First-principles data

crystal & symmetry & method & result & experimental value \\
\hline
AgZn6Ga8 & R-3 & r2SCAN meta-GGA & nearest neighbours (Zn–Ga) 2.60 Å; nearest neighbours (Ag–Ga) 2.61 Å & - \\
tetragonal Au₄CuSc₅ & P4/mmm & r2SCAN meta-GGA & width of hyperbolic range 0.00 eV; mean interband ε2 from 800 to 2500 nm 20 & - \\
Sr2Rh3CuBi4 & P-4m2 & r2SCAN+rVV10 & nearest neighbours (Rh–Bi) 2.66 Å; nearest neighbours (Cu–Bi) 2.72 Å; nearest neighbours (Sr–Rh) 3.50 Å & - \\
trigonal AlZn₂Y₃ & P3̄m1 & r2SCAN meta-GGA & states at the Fermi level per eV per atom of its element (Y 4d) 1.13; states at the Fermi level per eV per atom of its element (Zn 3d) 0.020; states at the Fermi level per eV per atom of its element (Al 3p) 0.20 & - \\
monoclinic Sn₄Co₂BaO₁₁ & C2/c & r2SCAN+U & volume 12.6 Å³ per atom & - \\
triclinic C₂H₈Li₂N₁₀O₃ & P1̄ & r2SCAN+rVV10 & electrons per atom (filled shells, C 2p) 2.1; band centre from the valence band top (filled shells, C 2p) -6.42 eV; electrons per atom (filled shells, O 2p) 5.1; band centre from the valence band top (filled shells, O 2p) -4.43 eV; electrons per atom (filled shells, N 2p) 3.4; band centre from the valence band top (filled shells, N 2p) -4.54 eV & - \\
cubic Bi₂Ca₆ON & Fm3̄m & r2SCAN meta-GGA & field gradient Vzz (Ca) -6.19 ×10²¹ V/m²; field gradient's asymmetry (Ca) 0.00; quadrupole coupling size (Ca) 6.10 MHz; highest NQR line (Ca) 1.31 MHz; field gradient Vzz (Bi) 0.00 ×10²¹ V/m²; field gradient Vzz (O) 0.00 ×10²¹ V/m² & - \\
monoclinic C₆H₈O₂ & C2/m & r2SCAN+rVV10 & volume 7.7 Å³ per atom & volume = 7.91 Å³/atom (100 K, diffraction) \\
tetragonal FrSH & I4/m & r2SCAN+rVV10 & electrons per atom (filled shells, H 1s) 0.8; band centre from the valence band top (filled shells, H 1s) -6.75 eV; electrons per atom (filled shells, S 3p) 5.0; band centre from the valence band top (filled shells, S 3p) -1.12 eV & - \\
monoclinic CuCa₂Si & P2₁/m & r2SCAN meta-GGA & nearest neighbours (Cu–Si) 2.39 Å; nearest neighbours (Ca–Cu) 2.90 Å & - \\
CaAl2SiO6 & C2/c & r2SCAN meta-GGA & mean electron effective mass 0.49 electron masses & - \\
monoclinic W₄B₃ & C2/m & r2SCAN meta-GGA & plasma frequency 6.54 eV; rms Fermi velocity 6.50 ×10⁵ m/s; resistivity times mean free path 8.05 ×10⁻¹⁶ Ω m²; lowest plasma frequency 6.17 eV; highest plasma frequency 6.95 eV; resistivity times mean free path along best axis 7.43 ×10⁻¹⁶ Ω m² & - \\